crystal & symmetry & system & method & remark & result & experiment \\
\hline
MgZnGeSe4 & I-4 & - & PET-MAD-S 1.6 (machine-learned potential) & - & lowest optical phonon at the zone centre (negative if imaginary) 72.86 cm⁻¹ & - \\
NiIr₅ & P4/mmm & - & LDA & - & theoretical band gap 0.00 eV & - \\
Pd4Al7In & P-43m & - & r2SCAN & - & volume 17.7 Å³/atom & - \\
GaIn₂As₂Sb & Cm & - & PET-OMAD-S (machine-learned potential) & - & bulk modulus 51 GPa & - \\
TeO2 & Pmc21 & - & B1WC & - & theoretical smallest direct gap 4.363 eV & TeO2 (alpha-TeO2 (paratellurite), P41212): smallest direct gap = 3.79 eV (powder, diffuse reflectance spectroscopy) \\
ZrGeO₄ & Cmmm & under biaxial strain of +3% in the (001) plane & PBEsol & - & static dielectric constant 30.5 & - \\
RuMn₂Cr & Fm3̄m & - & WC & doubtful & density of states within about 0.2 eV of the Fermi level 0.603 states/eV per atom; mean Fermi velocity 2.121 10⁵ m/s; spin polarisation near the Fermi level 75.13 %; largest spin moment on one atom 3.220 μB & - \\
Cd₂MgPClI₂ & Pm & - & r2SCAN & - & mean distance from the P site to its 4 nearest neighbours 2.469 Å & - \\
ordered BeS₀.₅Te₀.₅ & I4̄2d & - & PBEsol+D3 & - & electron effective mass 0.29 m_e & - \\
Bi2AsN & P4/mmm & - & PBEsol & - & volume 21.7 Å³/atom & - \\
PbSnSi₂Te₆ & P312 & - & LDA & - & density of states within about 0.4 eV of the Fermi level 0.372 states/eV per atom; highest zone-centre vibration of the computed cell 470.2 cm⁻¹ & - \\
CsO₂F₂ & C2/m & same cell size and shape as RbO₂F₂ & PBEsol+D3(BJ) & - & density of states within about 0.2 eV of the Fermi level 0.841 states/eV per atom & - \\